DFT results

- SnSrHfTiO6 (Pmm2, #25): PBEsol (remark: without LO-TO splitting) top zone-centre optical mode 788 cm⁻¹
- SnSi3O8 (P2/m), +1.6% biaxial strain in the (001) plane, other dimensions held: PBEsol (remark: doubtful) strain energy E_s 8.040 meV/atom
- SrZn2As2 (P-3m1): PBEsol+D3 calculated direct band gap 0.530 eV
- Pt5InSi (P4/mmm, #123): PBE calculated band-gap energy 0.0 eV
- Pd3Ni3Mg2N2 (P4mm): MACE-MPA-0 (machine-learned potential) (remark: doubtful: it relaxed to a cell whose proportions differ from the given one's by over 8%) elastic constant C11 209.2 GPa, elastic constant C12 101.8 GPa, elastic constant C13 117.9 GPa, elastic constant C33 186.7 GPa, elastic constant C44 -51.94 GPa
- In2Ga2SSe3 (P3m1, #156): PET-MAD-S 1.6+D3(BJ) (machine-learned potential) heat of formation -0.7 eV/atom
- rhombohedral LaFeO3 (R-3c): PBEsol (remark: doubtful) highest spin magnetic moment among all atomic sites 3.652 μ_B [expt.: LaFeO3 (Pnma): ordered moment = 4.65 μB (for Fe, 43 K, neutron powder diffraction)]
- cinnabar (HgS) (P3_221, #154), -1.5% biaxial strain in the (10-10) plane: PET-MAD-S 1.6+D3(BJ) (machine-learned potential) lowest Γ-point phonon frequency excluding acoustic modes (imaginary reported as negative) 39.79 cm⁻¹